DFT results

Ca2ZrTiO6 in Pmm2, orthorhombic / SevenNet-l3i5 (machine-learned potential) (remark: doubtful: it relaxed to a cell whose proportions differ from the given one's by over 8%) / lowest optical phonon at the zone centre (negative if imaginary): 73.33 cm⁻¹
K3RbSeTe4 in Imm2, orthorhombic / DFT-PBEsol / volume: 41 Å³/atom
TaNbS5 in P2/m, monoclinic / DFT-PBEsol / energy of formation: -0.7 eV/atom
Sr2HfPbO6 in P4/mmm / DFT-PBEsol (remark: without LO-TO splitting) / top optical phonon: 764 cm-1
Sr3NiO4F in I4/mcm / PBE+U / energy of formation: -2.7 eV/atom
silica in P6222, hexagonal, -1.5% uniaxial strain parallel to [1-100] / HSE06@PBE / computed smallest direct gap: 7.611 eV; vs observed: unstrained SiO2 (P42/mnm): optical gap 8.75 eV (single crystal, 290 K, optical absorption threshold)
AgCu3Ni2Sn2 in Pmm2, orthorhombic, +0.75% uniaxial strain parallel to [100] / DFT-PBEsol / density of states within about 0.2 eV of the Fermi level: 0.451 states/eV per atom / energy relative to the unstrained cell: 0.171 meV/atom / uniaxial stress, positive in tension: 0.629 GPa
NbAl2 in I4/mmm, tetragonal / DFT-PBEsol / volume: 16 Å³/atom
Pb4SSeTe2 in Pmm2 / DFT-r2SCAN / hole mass (harmonic mean over directions): 0.125 m_e
Ta2S5 in I4/mmm, tetragonal / DFT-HSE06 / computed band gap: 0.0 eV
TiSiC2 in P3m1, trigonal / DFT-PBEsol / energy of formation: -0.1 eV/atom
TiNiCuAl in P4mm, tetragonal, (001) biaxial strain, ε_∥ = +2.4%, ε_⊥ = 0 / DFT (LDA) / net moment: 0.0 μB/atom
Sn4S2SeTe, 2D form, constrained to the Ge4S2SeTe lattice / DFT-PBE / mean electron mass: 0.14 m_e
cubic perovskite lead metastannate, under 2 GPa pressure / DFT-PBE / computed band gap: 1.2 eV; vs observed: PbSnO3 (Fd-3m) at ambient pressure: band gap 2.8 eV (powder, UV-vis diffuse reflectance)
rhombohedral LaAlO3 in R-3c, +1% biaxial strain in the (0001) plane / DFT (LDA) / strain normal to the (0001) plane: -0.466 %
spinel magnesium indium oxide in Fd-3m, cubic / B3LYP / computed smallest direct gap: 3.934 eV